DFT results

r²SCAN predicts that LaScB<sub>2</sub>O<sub>6</sub> (space group #148) (under uniaxial strain of +0.75% in the [11-20] direction) has a calculated lowest direct bandgap of 5.275 eV.

GW (G0W0@PBE) gives GaAlAsP (space group Pmm2) (at 3 GPa) a calculated lowest direct bandgap of 2.072 eV.

HSEsol predicts that H6Li2O10SSe (space group P1) (+0.8% biaxial strain parallel to (010)) has a calculated lowest direct bandgap of 6.053 eV.

GW (G0W0@LDA) gives marcasite-type ruthenium diphosphide (space group #58) (+3% (100) biaxial strain) a calculated lowest direct bandgap of 1.201 eV.

HSE gives Al<sub>2</sub>PAs (space group #156) a calculated lowest direct bandgap of 2.630 eV.

GW (G0W0@PBE) predicts that wurtzite indium(III) phosphide (space group #186) has a calculated lowest direct bandgap of 1.264 eV. Experiment gives InP (P63mc) a band gap of 1.42 eV (nanostructure, 300 K, photoluminescence).

DFT-LDA gives ScIn<sub>2</sub>N<sub>3</sub> (space group #36) (under uniaxial strain of +1% in the [001] direction) a calculated lowest direct bandgap of 1.688 eV.

r2SCAN+D3(BJ) predicts that GaB<sub>3</sub>N<sub>3</sub>P (space group #25) has a calculated lowest direct bandgap of 1.841 eV.

HSEsol gives PbSiS4 (space group P-4m2) (in the unit cell of GeSiS4) a calculated lowest direct bandgap of 1.622 eV.

HSE06@PBE gives Ta<sub>2</sub>O<sub>5</sub> (tantala) (space group #59) a calculated lowest direct bandgap of 4.694 eV. Measurements on Ta2O5 (Amm2) find a band gap of 4.0 eV (powder, diffuse reflectance).

HSE06@PBE predicts that BaPbF4 (space group P4/nmm) has a calculated lowest direct bandgap of 5.339 eV.

PBE+D3(BJ) predicts that RbBr2Cl (space group P4/mmm) has a calculated lowest direct bandgap of 1.551 eV.